Simulation summary

lead titanate [Imma] | LDA+U | average volume per atom: 13.0 A^3/atom; vs experiment: PbTiO3 (P4mm): volume = 12.66 Å³/atom (90 K, diffraction)
CsRbLi2Te2 [P4mm] | SevenNet-l3i5 (machine-learned potential) | average volume per atom: 34.1 A^3/atom
CaAg3Si2 [P6/mmm] | PBEsol | average volume per atom: 18.7 A^3/atom
SrPd2SiSb [I4mm] | HSE12 | average volume per atom: 20.8 A^3/atom